DFT results

| crystal | symmetry | case | functional | remark | cell volume per atom [A^3/atom] | experimental value |
|---|---|---|---|---|---|---|
| SrNi | P6_3/mmc, hexagonal | - | HSE03 | - | 25.2 | - |
| Hf2ZrTi3N6 | C2/m, monoclinic | - | PET-OMat-S (machine-learned potential) | - | 10.8 | - |
| BaPAs | P2_1/m, monoclinic | - | r2SCAN+SOC | - | 27.8 | - |
| Ga5AlAs2Sb4 | P3m1, trigonal | - | PBEsol | - | 26.7 | - |
| SrLi6F8 | R-3 | - | PBEsol | - | 10.6 | - |
| Al4Se3S2 | C2/m | - | r2SCAN+SOC | - | 19.6 | - |
| SrInB2O6 | R-3 | - | HSE06 | - | 12.5 | - |
| Zr3Ti3Te4 | Amm2 | - | BEEF-vdW | - | 24.8 | - |
| MgCuPtAl | F-43m, cubic | - | PBEsol | - | 14.3 | - |
| ZrSe2 | Pnma | - | r²SCAN | - | 21.2 | - |
| bismuth sulfobromide | P3m1, trigonal | - | rVV10 | - | 30.3 | BiSBr (Pnma): volume = 26.00 Å³/atom (diffraction) |
| CaLa3Al8 | P3m1, trigonal | - | r2SCAN+SOC | - | 22.2 | - |
| SrCuIn2Ge | I4mm | - | HSE06 | - | 23.3 | - |
| LaAlO3 | Imma | - | r2SCAN+rVV10 | - | 10.8 | LaAlO3 (Pm-3m): volume = 11.08 Å³/atom (diffraction) |
| Mg2SeTe | I-42d | - | PET-OMAD-S (machine-learned potential) | - | 29.5 | - |
| Lu2B2O4SeS | Cm | - | r²SCAN | - | 17.9 | - |
| Rb2NaP | P6_3/mmc, hexagonal | - | vdW-DF3-opt2 | - | 33.2 | - |
| HfW2C2 | R-3m, rhombohedral | - | r²SCAN | - | 12.3 | - |
| Rb3Cr3Se2S4 | P1 | - | r²SCAN | - | 22.7 | - |
| pyrite-type tin dioxide | - | - | SCAN | - | 11.1 | SnO2 (P42/mnm): volume = 11.91 Å³/atom (diffraction) |
| Nb4ZnSiC2 | P-6m2, hexagonal | - | HSEsol | - | 13.9 | - |
| GaPbS | R-3m, rhombohedral | - | optPBE-vdW | - | 26.7 | - |
| V2CuC | R-3m, rhombohedral | - | PBEsol | - | 11.1 | - |
| VNb | Fd-3m, cubic | - | r²SCAN | - | 15.8 | - |
| niobium monoxide | Pm-3m, cubic | +0.5% uniaxial strain along [111] | PET-OMat-S (machine-learned potential) | - | 12.9 | unstrained NbO (Pm-3m): volume = 12.44 Å³/atom (diffraction) |
| CoNiAl2 | Pmc21 | - | HSE06 | doubtful: it relaxed to a cell whose proportions differ from the given one's by over 8% | 11.7 | - |
| ZrMoN | P4/nmm | - | HSE06 | - | 13.3 | - |
| strontium orthostannate | Cmce, orthorhombic | at 2.5 GPa | AM05 | - | 14.6 | - |
| CdPbBr6 | R-3 | - | PBEsol | - | 30.2 | - |
| ordered LaOBr0.25Cl0.25I0.5 | I4mm, tetragonal | - | PBEsol | doubtful: it relaxed to a cell whose proportions differ from the given one's by over 8% | 22.7 | - |
| Pb5Si3 | P-43m, cubic | - | PBEsol | - | 32.4 | - |
| Ba2Pt3Ga | Pmm2, orthorhombic | - | r²SCAN | - | 26.2 | - |